Calculated properties

## Pb$_2$ZrRuO$_6$ (P4/mmm)
PBE results
ΔE$_f$: -1.7 eV atom⁻¹

## Bi$_2$O$_3$ (P$\bar{3}$m1), at 1.5 GPa
PBE results
a: 3.875 Å
c lattice constant: 5.998 Å
density: 9.920 g/cm³
nearest-neighbor distance averaged over all atoms: 2.398 Å
minimum first-shell distance around Bi: 2.329 Å
distance from bismuth to the furthest atom in its first coordination sphere: 2.359 Å
experimental value: Bi2O3 (α, P21/c) at ambient pressure: density 9.39 g/cm³

## LaLuAl$_2$O$_6$ (I$\bar{4}$2m), uniaxial strain ε = +2% along [110]
r²SCAN+rVV10 results
remark: doubtful
hole conductivity effective mass (directional harmonic mean): 3.057 m_e

## B20 NiSi (P2$_1$3)
PET-MAD-S 1.6 (machine-learned potential) results
V/N: 11 Å³/atom
experimental value: NiSi (Pnma): volume 12.15 Å³/atom (diffraction)

## cubic SrF$_2$ (Fm$\bar{3}$m), +1.5% equibiaxial strain in (001), other strain components zero
PBE results
hole conductivity effective mass (directional harmonic mean): 2.310 m_e
ΔE vs. the undeformed cell: 3.439 meV atom⁻¹
average in-plane normal stress (+ tensile, − compressive): 2.182 GPa

## Ni$_2$Cu$_3$Co$_3$ (P$\bar{6}$m2)
PET-OMat-S (machine-learned potential) results
V/N: 12 Å³/atom

## Ga4Al4N7P (Cm), +1.2% biaxial strain in the (010) plane
PBEsol results
V/N: 12 Å³/atom

## ordered Cd$_{0.5}$Zn$_{0.5}$SiO$_3$ (R3)
HSE06@PBE results
theoretical bandgap energy: 4.8 eV

## WC-type MoN (P-6m2)
PBEsol results
density: 9.244 g/cm³
nearest-neighbor distance averaged over all atoms: 2.165 Å
a: 2.842 Å
c lattice constant: 2.823 Å
Mo-site bond length averaged over the 6 nearest neighbours: 2.165 Å
experimental value: a = 2.87, c = 2.81 Å (Bh); MoN (phase not stated): density 9180 kg/m³

## Ru$_3$Ni (P$\bar{6}$m2), (0001) plane strained biaxially by +1%
WC results
electronic density of states near the Fermi level (within about 0.2 eV): 0.987 states/eV per atom
mean Fermi velocity ⟨v$_F$⟩: 4.111 10⁵ m/s
ΔE vs. the undeformed cell: 5.056 meV atom⁻¹
average in-plane normal stress (+ tensile, − compressive): 6.063 GPa

## SrMg2Sb2 (P-3m1)
PET-MAD-S 1.6 (machine-learned potential) results
K$_0$: 38 GPa

## ZrSi2O6 (C222)
PBE0@PBE results
theoretical minimum direct energy gap: 7.722 eV

## Co$_2$Cu$_3$Al$_2$ (R3m), (0001) plane strained biaxially by +0.5%
PBEsol results
V/N: 12 Å³/atom

## ordered Co$_2$Hf$_{0.5}$Ti$_{0.5}$Si$_2$ (Cmmm)
PET-OMat-S (machine-learned potential) results
V/N: 13 Å³/atom

## NiIn2SnO6 (P-6m2)
PBEsol results
ΔE$_f$: -1.4 eV atom⁻¹

## MoO3, sheet, +2% biaxial strain in its plane
TPSS results
E$_{vac}$ − E$_{VBM}$: 8.7 eV

## TiWCoAl3 (Amm2)
PBE results
V/N: 15 Å³/atom

## wurtzite AlN (P63mc), -1.6% uniaxial strain along [0001]
PET-OMat-S (machine-learned potential) results
remark: without LO-TO splitting
maximum zone-center phonon frequency (no LO-TO splitting): 720 1/cm
experimental value: AlN (F-43m): highest zone-centre phonon 646 cm⁻¹ (film, infrared spectroscopic ellipsometry)

## YGa2N3 (C2/c)
mBJ results
theoretical bandgap energy: 2.8 eV

## MgZnSSe (Pmm2)
PET-OMat-S (machine-learned potential) results
ΔE$_f$: -1.0 eV atom⁻¹

## CoAl5 (P4/mmm)
MACE-MPA-0 (machine-learned potential) results
ΔE$_f$: -0.2 eV atom⁻¹

## bcc Ta
PBE results
density: 16.43 g/cm³
nearest-neighbor distance averaged over all atoms: 2.875 Å
a: 3.319 Å
Ta-site bond length averaged over the 8 nearest neighbours: 2.875 Å
experimental value: density 16600 kg/m³, or 16.6 g/cm³ (at STP), a = 3.303 Å (293 K, X-ray diffraction)

## ordered Sn$_{0.25}$Ge$_{0.25}$Si$_{0.5}$O$_2$ (P3m1)
r2SCAN results
theoretical bandgap energy: 3.3 eV

## Zr2Fe2AsI (R3m), +1.2% shear strain between [1-100] and [0001]
PBE results
theoretical bandgap energy: 0.5 eV